Simulation summary

Q: What does PET-OMat-S (machine-learned potential) give for Nb3Ti2Mo [No. 38]?
A: The V/N is 17.4 A^3/atom.

Q: What does r²SCAN+rVV10 give for OsGaCl6 [No. 166] (remark: not the ground state)?
A: The V/N is 30.6 A^3/atom.

Task: estimate the MS-B86bl result for RbScO2 [P4/nmm] (at 3 GPa).
Answer: V/N 17.6 A^3/atom
In the lab, RbScO2 (P63/mmc) at ambient pressure shows a volume of 14.63 Å³/atom (diffraction).

Q: What does PET-MAD-S 1.6 (machine-learned potential) give for Pt2CuAl [P4/mmm]?
A: The V/N is 13.9 A^3/atom.